PET-OMAD-S (machine-learned potential) predicts that Al2Y (space group I4_1/amd, no. 141) has a mean atomic volume of 19.8 A^3/atom.
PBEsol gives the HfMoN2(11-20) surface (space group P-6m2, no. 187) (5.9-Å-thick slab) a mean nearest-neighbor separation of 2.063 Å, a z_max − z_min of the slab's atomic positions of 4.523 Å and a minimum interatomic distance of 1.995 Å.
PBE predicts that alpha-quartz O2Si has a mean atomic volume of 13.1 A^3/atom. Experiment gives it a volume of 12.56 Å³/atom (298 K, diffraction).
WC predicts that Co3Ru (space group Pm-3m, no. 221) has a DOS within ~0.4 eV of EF of 1.643 states/eV per atom, a spin polarization near the Fermi level of -1.21 % and a largest atomic spin magnetic moment of 0.992 μB.
PBE gives a Li dopant on a Zn site (site 5 of 5) in HgS5TeZn5 (space group P3m1, no. 156) (substitution level 1/15) a calculated HOMO-LUMO gap of 0.000 eV.
r2SCAN gives the (110) surface of SnSeS (space group Imma) (8.0 Å film) an electron affinity (EA) of 5.05 eV.
PBE+D3(BJ) gives β-GaSe (space group P63/mmc) (under -0.8% of biaxial strain in the (0001) plane) a calculated largest eigenvalue gap in the neighborhood of the Fermi level of 1.139 eV and a calculated HOMO-LUMO gap of 1.139 eV. Measurements on unstrained GaSe (P63/mmc) find a band gap of 2.01 eV (295 K, photoluminescence peak).
SCAN predicts that zincblende Sn0.5Ge0.5 has a DOS within ~0.4 eV of EF of 0.061 states/eV per atom.
PBEsol predicts that the AlAs3Ga2(010) surface (space group Imm2, no. 44) (6.0-Å-thick slab) has a specific surface energy of 0.72 J m-2.
HSE06 predicts that the (11-20) surface of wurtzite SiGe (space group P63mc) (7.8 Å film, hydrogen-capped) has an electron affinity (EA) of 2.83 eV.
PBEsol gives the B2 CoFe(110) surface (8.0-Å-thick slab) a work function of 4.94 eV.
optB88-vdW gives the (110) surface of B2 PtAl (space group Pm-3m) (6.6 Å film) a DOS within ~0.2 eV of EF of 0.370 states/eV per atom.
r2SCAN predicts that W substituting for Ti in TiH (space group Fm-3m) (1 in 16) has an a-axis length of 4.177 Å, an average bond length at the dopant site (6 nearest neighbors) of 2.004 Å and a ΔV/V (per-atom volumes) of -0.190 %.
WC gives the AsGa3Sb2(100) surface (space group Imm2, no. 44) (8.4-Å-thick slab) a valence band maximum below the vacuum level of 4.61 eV.
PBEsol gives the (11-20) surface of InAlAsSb (space group R3m) (7.8 Å film) a work function of 3.93 eV.
HSE06@PBE gives the GeTe4Zr(110) surface (space group Cmc2_1, no. 36) (7.7-Å-thick slab) a calculated lowest direct band-gap energy E_dir of 0.963 eV.
HSE03 predicts that a sheet of Sb2S3 (space group C2/m) (1 layer) has an electron affinity (EA) of 4.67 eV.
PBE predicts that a neutral missing O atom (next to 2 Ta) in Ba2O6TaTi (space group P4/mmm, no. 123) (cell size N_atoms = 30) (remark: doubtful: the average over energy may be far from the value at the Fermi level itself, and can even change the other way) has a DOS within ~0.4 eV of EF of 0.280 states/eV per atom.
PBEsol gives the L12 GaNi3(111) surface (8.1-Å-thick slab) a mean nearest-neighbor separation of 2.453 Å, a z_max − z_min of the slab's atomic positions of 6.293 Å and a minimum interatomic distance of 2.442 Å.
PBE gives ordered Ba0.25Sr0.75O (space group Pm-3m, no. 221) a mean atomic volume of 18.8 A^3/atom.
LDA predicts that Ge substituting for Ga in Ga2Te5 (space group I4/m) (1 in 8) has an energy of substitution of 1.15 eV.
LDA gives the ordered PtIn1.5Al0.5(010) surface (space group Cmmm, no. 65) (12.5-Å-thick slab) (remark: doubtful: it includes the strain energy of another functional's geometry) a specific surface energy of 1.48 J m-2.
MACE-MPA-0+D3(BJ) (machine-learned potential) gives SbScSe2Te (space group R3m, no. 160) a bulk modulus B0 of 34 GPa.
PET-OMat-S (machine-learned potential) gives Al2As5Ga2In (space group R3m, no. 160) a mean atomic volume of 24.8 A^3/atom.
PBE+D3 predicts that the BaSi(100) surface (space group Cmcm, no. 63) (7.6-Å-thick slab) has a work function of 3.08 eV.
GFN1-xTB (tight binding) predicts that B8N5P3 (space group Cm, no. 8) has an electron effective mass of 0.97 m₀.
r2SCAN predicts that the B20 CoGe(001) surface (space group P2_13, no. 198) (9.3-Å-thick slab) has a specific surface energy of 1.41 J m-2.
PBE+D3(BJ) gives a 2D slab of IPZn2 (space group R3m, no. 160) (2 monolayers) a cleavage energy Ecl of 0.33 J m-2.
r2SCAN predicts that a neutral missing Br atom in SiS2-type BeBr2 (cell size N_atoms = 30) has a cell spin magnetic moment of 1 μB and a largest atomic spin magnetic moment of 0.167 μB.
HSE06 gives the InO4ScZn(11-20) surface (space group R3m, no. 160) (8.5-Å-thick slab) a calculated lowest direct band-gap energy E_dir of 3.437 eV.
PBEsol predicts that a neutral missing Zn atom in Cd2HgS4Zn (space group P3m1, no. 156) (relative to the pure elements, supercell of 32 atoms) has a formation energy E_f of 3.66 eV.
PBEsol predicts that a (11-20)-oriented film of GaLiS2 (thickness ≈ 8 Å, indices referred to the ordered cell) has an a-axis length of 6.429 Å, a unit cell dimension b of 6.566 Å, a mean nearest-neighbor separation of 2.230 Å and a vertical distance between the top and bottom atoms of 6.540 Å.